Q: What does DFT (LDA) give for B1 YSb?
A: The density of states within about 0.2 eV of the Fermi level is 0.144 states/eV per atom, the shear modulus (Hill average) is 41.03 GPa, the Young's modulus (Hill average) is 102.7 GPa, the elastic constant C11 is 174.3 GPa, the elastic constant C12 is 16.36 GPa and the elastic constant C44 is 25.61 GPa.

Q: What does DFT (r2SCAN) give for CoMnCSe [Pmn21]?
A: The density of states within about 0.2 eV of the Fermi level is 0.376 states/eV per atom, the spin polarisation near the Fermi level is 55.06 % and the largest spin moment on one atom is 2.353 μB.

Q: What does DFT-PBEsol give for NbO2 [P42/mnm] (on the lattice of VO2)?
A: The density of states within about 0.2 eV of the Fermi level is 0.494 states/eV per atom.

Task: estimate the DFT-PBEsol result for Mg<sub>2</sub>CdFeO<sub>4</sub> [P4/mmm] (at 2.5 GPa).
Answer: density of states within about 0.2 eV of the Fermi level 0.392 states/eV per atom, spin polarisation near the Fermi level -71.33 % and largest spin moment on one atom 2.782 μB

Q: What does revPBE give for hcp Y [P6<sub>3</sub>/mmc]?
A: The density of states within about 0.2 eV of the Fermi level is 1.991 states/eV per atom and the mean Fermi velocity is 2.755 10⁵ m/s.

Task: estimate the AM05 result for PtNiTe<sub>2</sub> [R3m].
Answer: density of states within about 0.2 eV of the Fermi level 0.503 states/eV per atom and mean Fermi velocity 6.954 10⁵ m/s

Task: estimate the DFT-PBEsol result for VW<sub>3</sub>CN<sub>3</sub> [P3m1] (+0.75% shear strain between [11-20] and [1-100]).
Answer: density of states within about 0.2 eV of the Fermi level 0.433 states/eV per atom, energy relative to the unstrained cell 0.439 meV/atom and shear stress 1.867 GPa

Q: What does rev-vdW-DF2 give for Zr<sub>6</sub>FeTe<sub>2</sub> [P-62m] (+3% uniaxial strain along [1-100])?
A: The density of states within about 0.2 eV of the Fermi level is 0.796 states/eV per atom.

Task: estimate the PBE+D3(BJ) result for TaPtS<sub>4</sub> [P2/m] (at 0.5 GPa).
Answer: density of states within about 0.2 eV of the Fermi level 0.560 states/eV per atom

Task: estimate the DFT (LDA) result for CuS [Pmmn].
Answer: density of states within about 0.2 eV of the Fermi level 0.496 states/eV per atom and mean Fermi velocity 4.670 10⁵ m/s

Task: estimate the DFT-PBE result for TiWAl2 [Pmmm].
Answer: density of states within about 0.2 eV of the Fermi level 0.527 states/eV per atom and mean Fermi velocity 4.150 10⁵ m/s

Q: What does DFT-PBEsol give for CPb3 [P-4m2] (+1% biaxial strain in the (001) plane)?
A: The density of states within about 0.2 eV of the Fermi level is 0.526 states/eV per atom, the mean Fermi velocity is 6.527 10⁵ m/s and the mean in-plane stress, positive in tension is 0.676 GPa.

Task: estimate the DFT (LDA) result for L10 FePt.
Answer: density of states within about 0.2 eV of the Fermi level 0.772 states/eV per atom, mean Fermi velocity 4.356 10⁵ m/s, spin polarisation near the Fermi level -12.77 % and largest spin moment on one atom 2.659 μB
As measured, it has an ordered moment of 2.8 μB (for Fe, by neutron diffraction, on a bulk sample).

Task: estimate the DFT-PBEsol result for Co<sub>4</sub>InAlB<sub>4</sub> [Cmmm].
Answer: density of states within about 0.2 eV of the Fermi level 0.602 states/eV per atom

Q: What does DFT (r2SCAN) give for CoCu [R-3m]?
A: The density of states within about 0.2 eV of the Fermi level is 0.532 states/eV per atom, the mean Fermi velocity is 5.326 10⁵ m/s, the spin polarisation near the Fermi level is -49.13 % and the largest spin moment on one atom is 1.850 μB.

Task: estimate the DFT-PBE result for Pb<sub>2</sub>HgSeTe<sub>2</sub> [P-3m1] (remark: doubtful).
Answer: density of states within about 0.2 eV of the Fermi level 0.101 states/eV per atom

Q: What does DFT-PBEsol give for tetragonal MoB (+1% uniaxial strain along [100])?
A: The density of states within about 0.2 eV of the Fermi level is 0.337 states/eV per atom, the energy relative to the unstrained cell is 1.466 meV/atom and the uniaxial stress, positive in tension is 4.602 GPa.

Q: What does DFT (r2SCAN) give for Ti [Im-3m] (at 1.5 GPa)?
A: The density of states within about 0.2 eV of the Fermi level is 2.172 states/eV per atom and the mean Fermi velocity is 3.081 10⁵ m/s.

Q: What does DFT (r2SCAN) give for SbTe [P6<sub>3</sub>/mmc] (started as wurtzite)?
A: The density of states within about 0.2 eV of the Fermi level is 0.662 states/eV per atom and the mean Fermi velocity is 5.439 10⁵ m/s.

Q: What does DFT-PBE give for RuAl<sub>2</sub>Co [Fm-3m] (at 15 GPa)?
A: The density of states within about 0.2 eV of the Fermi level is 0.468 states/eV per atom and the mean Fermi velocity is 5.027 10⁵ m/s.

Task: estimate the WC result for ZrNbSi<sub>2</sub> [Pmmm].
Answer: density of states within about 0.2 eV of the Fermi level 0.571 states/eV per atom

Task: estimate the DFT-PBEsol result for Sc<sub>2</sub>Nb<sub>2</sub>AuCu [Cm] (+1.5% biaxial strain in the (001) plane) (remark: doubtful: the average over energy may be far from the value at the Fermi level itself, and can even change the other way).
Answer: density of states within about 0.2 eV of the Fermi level 0.662 states/eV per atom

Task: estimate the DFT (r2SCAN) result for B2 ScCd [Pm-3m].
Answer: density of states within about 0.2 eV of the Fermi level 0.872 states/eV per atom and mean Fermi velocity 3.918 10⁵ m/s

Task: estimate the AM05 result for CuBiSe<sub>2</sub> [R3m].
Answer: density of states within about 0.2 eV of the Fermi level 0.416 states/eV per atom and mean Fermi velocity 4.204 10⁵ m/s